| Compound | Symmetry | Theory | Unit cell dimension a [Å] | Cell parameter along the c axis [Å] | Crystallographic density D_x [g/cc] | Mean nearest-neighbour distance [Å] | Shortest interatomic distance [Å] | observed |
|---|---|---|---|---|---|---|---|---|
| CuCs2BrCl6 | I4/mmm | r²SCAN | 7.588 | 10.65 | 3.370 | 2.572 | 2.188 | - |
| TiCeGe | I4/mmm | GGA-PBEsol | 3.983 | 15.75 | 6.927 | 2.798 | 2.704 | a = 4.149, c = 15.909 Å (polycrystal, X-ray powder diffraction) |